First-principles data

Q: What does r²SCAN give for the (11-20) surface of V2CSn MAX phase (P63/mmc) (6.2 Å film)?
A: The computed band gap is 0.0 eV.

Task: estimate the GGA-PBEsol result for Y6AuAg5 (P2/m) (remark: doubtful: it relaxed to a cell whose proportions differ from the given one's by over 8%).
Answer: computed band gap 0.0 eV

Q: What does r²SCAN give for a (001)-oriented surface of RuRh5Al6 (Immm) (6.3 Å thin film)?
A: The computed band gap is 0.0 eV.

Task: estimate the HSE result for LiLuSeS (P1).
Answer: computed band gap 2.6 eV

Q: What does HSE give for the (010) surface of Hf2RuSi2 (C2/m) (4.0 Å film)?
A: The computed band gap is 0.0 eV.

Q: What does r²SCAN give for a (110)-oriented surface of La3Pd (Cmcm) (3.7 Å thin film)?
A: The computed band gap is 0.0 eV.

Task: estimate the DFT-LDA result for Al4PAs2Sb (I-42m).
Answer: computed band gap 1.1 eV

Q: What does rev-vdW-DF2 give for a sheet of InBr3 (C2/m) (2 layers)?
A: The computed band gap is 2.6 eV.

Experiment gives bulk CaTl3 (Pm-3m) a band gap of 0 eV (a metal, no gap).
Task: estimate the HSE result for a (111)-oriented surface of CaTl3 (Pm-3m) (11.0 Å thin film).
Answer: computed band gap 0.0 eV

Task: estimate the LAK result for Mo3Ga2B2 (Immm).
Answer: computed band gap 0.0 eV

Task: estimate the HSE12s result for the (101) surface of Ti4CrGe3 (I4/mcm) (8.8 Å film).
Answer: computed band gap 0.0 eV

Task: estimate the r²SCAN result for Li2RaSnSe4 (I-42m).
Answer: computed band gap 2.2 eV

Q: What does M06-SX give for orthorhombic bismuth orthovanadate?
A: The computed band gap is 4.4 eV.

Q: What does HSE give for the (100) surface of V5Ga3 (I-4m2) (9.1 Å film)?
A: The computed band gap is 0.0 eV.

Q: What does HSE03 give for the (001) surface of Rh2ZnIn5 (P42/m) (3.6 Å film)?
A: The computed band gap is 0.0 eV.

When SrAg2GeS4 (tetragonal) is measured, the band gap is 1.73 eV.
Task: estimate the evGW0@r2SCAN result for SrAg2GeS4 (I222).
Answer: computed band gap 1.5 eV

Q: What does r²SCAN give for CdRh4Zn2Ge (P4/mmm)?
A: The computed band gap is 0.0 eV.

When In0.75Al0.25P (alloy, P63mc) is measured, the band gap is 2.05 eV (nanostructure, 300 K, cathodoluminescence).
Task: estimate the HSE result for a (11-20)-oriented surface of ordered In0.75Al0.25P (R-3m) (5.7 Å thin film).
Answer: computed band gap 0.0 eV

Q: What does HSE give for PdPt2Sb2 (R-3m)?
A: The computed band gap is 0.0 eV.

Q: What does HISS give for Hf2Bi3Sb3 (Cm)?
A: The computed band gap is 0.0 eV.

Q: What does SOGGA give for a (0001)-oriented surface of Mo2Cr (P-3m1) (13.2 Å thin film)?
A: The computed band gap is 0.0 eV.

Q: What does HSE give for a (10-10)-oriented surface of BaGa5 (P6/mmm) (7.9 Å thin film)?
A: The computed band gap is 0.0 eV.

Task: estimate the vdW-DF-cx result for Sr2Ga2Ge (C2/m).
Answer: computed band gap 0.0 eV

Q: What does HSE06+D3 give for H3SeBr (R3m)?
A: The computed band gap is 5.2 eV.